{"compound": "cubic W4K3O12", "space_group": "Im-3m", "system": "[001] axis strained uniaxially by -2%", "method": "PBEsol", "V/N [Å³/atom]": 12.2}
{"compound": "tetragonal HfAl2SrO6", "space_group": "P4/mmm", "system": "at p = 2 GPa", "method": "LDA+SOC", "V/N [Å³/atom]": 9.6}
{"compound": "Ta2Nb3P5", "space_group": "R-3m", "method": "PET-OMAD-S (machine-learned potential)", "V/N [Å³/atom]": 16.0}
{"compound": "cubic ordered ZrSe0.75S0.25", "space_group": "Pm-3m", "method": "PW91", "V/N [Å³/atom]": 19.9}
{"compound": "orthorhombic ZrGe (zirconium monogermanide)", "space_group": "Cmcm", "method": "PBE", "V/N [Å³/atom]": 21.7}
{"compound": "cubic CaB6 (calcium boride)", "space_group": "Pm-3m", "method": "r2SCAN", "V/N [Å³/atom]": 10.1, "lab value": "volume = 10.17 Å³/atom (diffraction)"}
{"compound": "ferroelectric LiTaO3", "space_group": "R3c", "system": "+1.2% biaxial strain in the (11-20) plane", "method": "PBEsol", "V/N [Å³/atom]": 10.6, "lab value": "unstrained LiTaO3 (R3c): volume = 10.56 Å³/atom (diffraction)"}
{"compound": "PtCu3Al8", "space_group": "C222", "system": "-3% biaxial strain in the (100) plane", "method": "EAM (force field)", "V/N [Å³/atom]": 15.7}
{"compound": "trigonal Al2InScAs4", "space_group": "P3m1", "method": "PET-OMAD-S (machine-learned potential)", "V/N [Å³/atom]": 25.3}
{"compound": "trigonal SnSi5C6", "space_group": "P3m1", "method": "PBEsol", "V/N [Å³/atom]": 11.3}
{"compound": "tetragonal V2O5 (vanadia)", "space_group": "I4/mmm", "system": "at p = 12 GPa", "method": "SevenNet-0 (machine-learned potential)", "V/N [Å³/atom]": 14.5, "lab value": "V2O5 (Pmmn) at ambient pressure: volume = 12.80 Å³/atom (292 K, diffraction)"}
{"compound": "monoclinic TiSi3O8", "space_group": "C2", "method": "MACE-MPA-0+D3(BJ) (machine-learned potential)", "V/N [Å³/atom]": 16.1}
{"compound": "monoclinic Si2CO6", "space_group": "C2", "system": "[010] axis strained uniaxially by -2%", "method": "SevenNet-l3i5 (machine-learned potential)", "V/N [Å³/atom]": 10.7}
{"compound": "Pt3S2Se4", "space_group": "C2/m", "system": "-2.4% uniaxial strain along [010]", "method": "rev-vdW-DF2", "V/N [Å³/atom]": 20.1}
{"compound": "monoclinic TaLi5S5", "space_group": "C2/m", "method": "MACE-MPA-0 (machine-learned potential)", "V/N [Å³/atom]": 18.5}
{"compound": "alpha-caesium chloride", "system": "under biaxial strain of +1% in the (001) plane", "method": "revPBE", "V/N [Å³/atom]": 38.4, "lab value": "unstrained CsCl (Pm-3m): volume = 35.04 Å³/atom (diffraction)"}
{"compound": "tetragonal Rh2LaAs2", "space_group": "P4/nmm", "system": "under biaxial strain of +1.5% in the (001) plane", "method": "PET-OMAD-S (machine-learned potential)", "V/N [Å³/atom]": 18.5}
{"compound": "inverse Heusler NiFe2Si", "system": "at p = 15 GPa", "method": "PET-OMat-S (machine-learned potential)", "V/N [Å³/atom]": 10.4}
{"compound": "h-BN-type magnesium monoxide", "system": "at p = 8 GPa", "method": "SevenNet-0 (machine-learned potential)", "V/N [Å³/atom]": 10.7, "lab value": "MgO (Fm-3m) at ambient pressure: volume = 9.28 Å³/atom (77 K, diffraction)"}
{"compound": "fcc indium metal", "method": "PBEsol", "V/N [Å³/atom]": 25.4, "lab value": "In (I4/mmm): volume = 26.02 Å³/atom (diffraction)"}
{"compound": "SnGeTi2O8", "space_group": "P3", "system": "at 1.5 GPa", "method": "PBEsol", "V/N [Å³/atom]": 20.5}
{"compound": "Li2ZrWO6", "space_group": "R3", "method": "PBE", "V/N [Å³/atom]": 11.0}
{"compound": "monoclinic Ni3PdSi4", "space_group": "Pm", "method": "GFN1-xTB (tight binding)", "remark": "doubtful: it relaxed to a cell whose proportions differ from the given one's by over 8%", "V/N [Å³/atom]": 14.4}
{"compound": "trigonal PtRb2Si2", "space_group": "P-3m1", "method": "WC", "V/N [Å³/atom]": 39.9}
{"compound": "orthorhombic Al3O4", "space_group": "Imma", "system": "at p = 1.5 GPa", "method": "PBE", "V/N [Å³/atom]": 9.8}
{"compound": "rhombohedral HfTiCN", "space_group": "R3m", "system": "[0001] axis strained uniaxially by -1.5%", "method": "PET-OMAD-S (machine-learned potential)", "V/N [Å³/atom]": 10.6}
{"compound": "tetragonal Zr2MgN3Br", "space_group": "P4/mmm", "method": "BLYP", "V/N [Å³/atom]": 15.2}
{"compound": "trigonal Zn2MgS2Se", "space_group": "P3m1", "system": "at p = 2 GPa", "method": "PBE", "V/N [Å³/atom]": 21.5}
{"compound": "rhombohedral Bi2Te3 (dibismuth tritelluride)", "space_group": "R-3m", "system": "under biaxial strain of -1.5% in the (0001) plane", "method": "GFN1-xTB (tight binding)", "V/N [Å³/atom]": 30.0, "lab value": "unstrained Bi2Te3 (R-3m): volume = 33.95 Å³/atom (diffraction)"}
{"compound": "cubic In2RuLi", "space_group": "Fm-3m", "system": "under biaxial strain of +4.5% in the (110) plane", "method": "PBEsol", "V/N [Å³/atom]": 17.5, "lab value": "unstrained In2RuLi (Fm-3m): volume = 16.69 Å³/atom (diffraction)"}
{"compound": "tetragonal Cd5S2Se2Te", "space_group": "I-4m2", "system": "[001] axis strained uniaxially by -4.5%", "method": "PBEsol", "V/N [Å³/atom]": 27.5}
{"compound": "ideal beta-cristobalite GeO2", "space_group": "Fd-3m", "method": "PBEsol+U", "V/N [Å³/atom]": 20.8, "lab value": "GeO2 (P42/mnm): volume = 9.20 Å³/atom (diffraction)"}